DFT results

When the (10-11) hexagonal platinum monoboride surface [P63/mmc] is calculated with DFT (r2SCAN), the surface energy is 0.36 J m-2. When orthorhombic Ga2HfN4Zn [Pmn21] is calculated with a fit to the RPA's screening (on r2SCAN's bands), the range-separation parameter μ is 1.40 Å⁻¹. When tetragonal Co4Fe2MnNb [I4/mmm] is calculated with phonons alone in PBEsol, with the spins held in order, at 300 K, the phonon contribution to the electrical resistivity at 300 K is 22.90 μΩ-cm and the electron mean free path due to electron-phonon scattering at 300 K is 8.5 nm. When cubic BiIrS [P213] is calculated with Meep, on r2SCAN with the gap of HSE06, the wire-grid polarizer extinction ratio at 365 nm is 46.6 dB and the TM transmittance of the wire-grid polarizer at 365 nm is 60 %. We ran r2SCAN+U on monoclinic copper tungstate [P21/c] (remark: the magnetic order is undecided) and found that its maximum magnetic moment on an individual atom is 0.76 μB, its saturation magnetisation μ_0M_s is 0.13 T and its E(lowest non-FM order) − E(FM) is 0.0 meV per magnetic atom. In experiments on CuWO4 (P-1), the ordered moment is 0.67 μB (for Cu). We ran DFT (r2SCAN) on tetragonal CeO16Zr7 [P-42m] and found that its calculated E_gap is 2.72 eV. We ran DFT (r2SCAN) on rhombohedral N4NbTi3 [R-3m] and found that its magnetic moment per atom is 0.00 μB per atom. When sillimanite (Al2O5Si) (temperature: 600) is calculated with DFT (r2SCAN), the κ_L,c(600 K) from DFT (r2SCAN) + phonon BTE is 13.27 W/(m K).